First-principles data

SCAN gives Cd5S3Se2 (space group R3m) a computed largest spacing between adjacent energy levels near the Fermi level of 1.110 eV and a computed E_LUMO − E_HOMO of 1.110 eV.
HSE06 predicts that ordered Sn0.2Si0.3Ge0.5 (space group Cm) has a computed largest spacing between adjacent energy levels near the Fermi level of 0.997 eV and a computed E_LUMO − E_HOMO of 0.997 eV.
HSE06@PBE gives Bi substituting for Ge in GeSiO4 (space group C2221) (1 in 4) a computed largest spacing between adjacent energy levels near the Fermi level of 3.531 eV, a computed E_LUMO − E_HOMO of 1.560 eV, a net spin magnetisation per cell of 1 μB and a highest spin magnetic moment among all atomic sites of 0.173 μB.
r²SCAN gives a neutral vacancy on the C sublattice in BaC2N2S2 (space group C2/c) (28-atom supercell) a computed largest spacing between adjacent energy levels near the Fermi level of 1.829 eV and a computed E_LUMO − E_HOMO of 1.829 eV.
PBEsol0 gives willemite-II Si3N4 (space group I-43d) a computed largest spacing between adjacent energy levels near the Fermi level of 6.193 eV and a computed E_LUMO − E_HOMO of 6.193 eV. When Si3N4 (amorphous) is measured, the band gap is 5.0 eV (298 K).
HSE03 gives AlLiO2 (space group P4_12_12) a computed largest spacing between adjacent energy levels near the Fermi level of 6.231 eV and a computed E_LUMO − E_HOMO of 6.231 eV.
HSE06 gives a neutral Al-on-In antisite defect (site 5 of 5) in AlIn5N6 (space group P3m1) (36-atom supercell) a computed largest spacing between adjacent energy levels near the Fermi level of 1.084 eV and a computed E_LUMO − E_HOMO of 1.084 eV.
HSE06@PBE gives a neutral Se-on-Cd antisite (site 4 of 5) in MgCd5S3Se3 (space group P3m1) (36-atom cell) a computed largest spacing between adjacent energy levels near the Fermi level of 1.245 eV and a computed E_LUMO − E_HOMO of 1.245 eV.
HSE06+D3(BJ) predicts that Mg2BeCd2Te5 (space group R3m) has a computed largest spacing between adjacent energy levels near the Fermi level of 2.110 eV and a computed E_LUMO − E_HOMO of 2.110 eV.
r²SCAN predicts that La on the Sr site in TiZrSr2O6 (space group I4/m) (doped with 10% lanthanum) has a computed largest spacing between adjacent energy levels near the Fermi level of 3.289 eV and a computed E_LUMO − E_HOMO of 0.000 eV.
rVV10 gives a neutral vacancy on the Ge sublattice (site 4 of 4) in ordered GeS0.25Se0.75 (space group Pm) (32-atom supercell) a computed largest spacing between adjacent energy levels near the Fermi level of 0.942 eV and a computed E_LUMO − E_HOMO of 0.000 eV. Experiment gives GeS0.25Se0.75 (alloy, Pnma) a band gap of 1.27 eV (nanostructure, diffuse reflectance).
HSE06@PBE gives a neutral vacancy on the O sublattice (site 4 of 8) in ordered Mg0.25Zn0.75O (space group Cm) (32-atom supercell) a computed largest spacing between adjacent energy levels near the Fermi level of 2.104 eV and a computed E_LUMO − E_HOMO of 2.104 eV. In experiments on Mg0.25Zn0.75O (alloy, wurtzite, P63mc), the band gap is 3.8 eV (film, 300 K, optical absorption).
HSE06 predicts that Sr on the La site (next to 4 F and 3 N) in Y2La2N3F3 (space group Pm) (doped with 12.5% strontium) has a computed largest spacing between adjacent energy levels near the Fermi level of 1.902 eV and a computed E_LUMO − E_HOMO of 0.000 eV.
HSE06@PBE predicts that In on the Al site in rock salt AlN (substitution level 1/27) has a computed largest spacing between adjacent energy levels near the Fermi level of 5.731 eV and a computed E_LUMO − E_HOMO of 5.731 eV. Experimentally, AlN (phase not stated) has a band gap of 6.09 eV (10 K, strain-free).
LDA gives a neutral In-on-Sc antisite defect in InScYN3 (space group P3m1) (24-atom supercell) a computed largest spacing between adjacent energy levels near the Fermi level of 1.318 eV and a computed E_LUMO − E_HOMO of 1.318 eV.
HSE06 predicts that perovskite ZrBaS3 has a computed largest spacing between adjacent energy levels near the Fermi level of 1.765 eV and a computed E_LUMO − E_HOMO of 1.765 eV. Experiment gives ZrBaS3 (Pnma) a band gap of 1.88 eV (powder, diffuse reflectance).
r²SCAN predicts that Ge2SiN4 (space group P2_1/m) has a computed largest spacing between adjacent energy levels near the Fermi level of 3.327 eV and a computed E_LUMO − E_HOMO of 3.327 eV.
HSE06@PBE gives a neutral Ge-on-Si antisite defect in SnGeSi2O8 (space group Cmmm) (24-atom supercell) a computed largest spacing between adjacent energy levels near the Fermi level of 3.941 eV and a computed E_LUMO − E_HOMO of 3.941 eV.
PBE gives In on the Zr site in SnZrBa2O6 (space group P4/mmm) (substitution level 1/4) a computed largest spacing between adjacent energy levels near the Fermi level of 2.088 eV and a computed E_LUMO − E_HOMO of 0.000 eV. In experiments on undoped BaZr0.5Sn0.5O3 (alloy, Pm-3m), the band gap is 4.2 eV (UV-vis diffuse reflectance at room temperature).
HSE06@PBE gives SnPb2I6 (space group P3m1) a computed largest spacing between adjacent energy levels near the Fermi level of 2.551 eV and a computed E_LUMO − E_HOMO of 2.551 eV.
HSE06@PBE predicts that Na2Li4CdCl8 (space group I4/mmm) has a computed largest spacing between adjacent energy levels near the Fermi level of 5.478 eV and a computed E_LUMO − E_HOMO of 5.478 eV.
PBE predicts that Se on the S site (site 1 of 4) in 8H-ZnS (space group P6_3mc) (substitution level 1/24) has a computed largest spacing between adjacent energy levels near the Fermi level of 1.948 eV and a computed E_LUMO − E_HOMO of 1.948 eV. As measured, undoped ZnS (8H, P63mc) has a band gap of 3.83 eV.
PBEsol gives Sn substituting for Al in LiAlS2 (space group P3m1) (1 in 9) a computed largest spacing between adjacent energy levels near the Fermi level of 0.874 eV and a computed E_LUMO − E_HOMO of 0.000 eV.
r2SCANh gives a neutral Te self-interstitial in Y2TeO6 (space group R-3) (36-atom supercell) a computed largest spacing between adjacent energy levels near the Fermi level of 2.571 eV and a computed E_LUMO − E_HOMO of 2.571 eV.
HSE06 predicts that AlBN2 (space group Pmc2_1) has a computed largest spacing between adjacent energy levels near the Fermi level of 5.471 eV and a computed E_LUMO − E_HOMO of 5.471 eV.
PBE0@PBE predicts that a neutral Te vacancy (next to 3 W) in WMoTe4 (space group P-6m2) (24-atom cell) has a computed largest spacing between adjacent energy levels near the Fermi level of 1.292 eV and a computed E_LUMO − E_HOMO of 1.292 eV.
optB86b-vdW gives S on the F site in α-quartz-type BeF2 (substitution level 1/18) a computed largest spacing between adjacent energy levels near the Fermi level of 4.643 eV and a computed E_LUMO − E_HOMO of 0.882 eV.
SCAN predicts that Sn2Ge2SSe3 (space group Pm) has a computed largest spacing between adjacent energy levels near the Fermi level of 1.038 eV and a computed E_LUMO − E_HOMO of 1.038 eV.
HSE06 predicts that a neutral Se vacancy in a sheet of GaSe (36-atom cell) has a computed largest spacing between adjacent energy levels near the Fermi level of 1.406 eV and a computed E_LUMO − E_HOMO of 1.406 eV.
HSE06 gives a neutral vacancy on the Se sublattice (site 1 of 4) in ordered W0.25Mo0.75Se2 (space group Pmm2) (24-atom supercell) a computed largest spacing between adjacent energy levels near the Fermi level of 0.632 eV and a computed E_LUMO − E_HOMO of 0.632 eV.
PBE predicts that rock salt CdS has a computed largest spacing between adjacent energy levels near the Fermi level of 0.214 eV and a computed E_LUMO − E_HOMO of 0.214 eV. Experiment gives CdS (P63mc) a band gap of 2.42 eV.
HSE06@PBE predicts that Ga substituting for Si (site 1 of 2) in GeSi3O8 (space group P-4) (1 in 6) has a computed largest spacing between adjacent energy levels near the Fermi level of 4.514 eV, a computed E_LUMO − E_HOMO of 1.922 eV, a net spin magnetisation per cell of 1 μB and a highest spin magnetic moment among all atomic sites of 0.268 μB.